Computed values

## Sc₂AgAl₂ [P4/mbm, #127]
mBEEF results
density of states N(E) averaged over approximately E_F ± 0.4 eV: 0.650 states/eV per atom

## Pt [Fm-3m]
PET-OMat-S (machine-learned potential) results
V/N: 15.6 Å³/atom
measured: volume = 15.09 Å³/atom (diffraction)

## CaRu2Ga3 [Cmcm]
DFT (PBEsol) results
ΔE_f: -0.38 eV per atom

## TlGeF₂Br [P2₁/m, #11], 2D sheet, 1-layer-thick film
TM results
remark: doubtful: the cell may not be fully relaxed
electron affinity (EA): 2.82 eV

## Au₃In₃BiSb₂ [P3m1, #156], (112̄0) surface, 9.3 Å thick film
MS-B86bl results
remark: doubtful: it includes the strain energy of another functional's geometry
E_surf: 0.43 J m⁻²

## Ti₆VFe₂Pt₃N₃ [C2/m, #12]
DFT (PBEsol) results
remark: doubtful: it relaxed to a cell whose proportions differ from the given one's by over 8%
net magnetization: 0.07 μ_B/atom

## Hf₄Co₇Ge₆ [Im3̄m, #229], W substitutional on Co (6-fold site), substitution level 1/14
HSE06 hybrid DFT results
substitutional energy: -0.25 eV

## MoPt2Si2Ge [Pmc21], (110) surface, 9.8 Å film
r2SCAN meta-GGA results
density of states N(E) averaged over approximately E_F ± 0.2 eV: 0.367 states/eV per atom

## InAl₅P₅Sb [Cm, #8], neutral P vacancy defect (site 3 of 5), 36-atom supercell
HSE06 hybrid DFT results
remark: doubtful: the k-mesh, or the interpolation on it, may be too coarse
net μ_spin per cell: 0.500 Bohr magnetons
largest atomic spin magnetic moment: 0.037 Bohr magnetons

## ScZrTi₂P₂ [I4mm, #107], neutral Ti vacancy defect, vs. pure elements, 30 atoms/cell
r2SCAN meta-GGA results
ΔE_f: 1.28 eV

## ThPo₂Br₂ [C2/m, #12], S substitutional on Br, substitution level 1/12
PET-MAD-S 1.6 (machine-learned potential) results
substitutional energy: 0.81 eV

## H₈N₂IBr [P4mm, #99]
r²SCAN0 results
remark: doubtful: it includes the strain energy of another functional's geometry
energy of mixing ΔE_mix (reference states: H₄NI and H₄NBr, both in space group P4/nmm): 3.842 meV per atom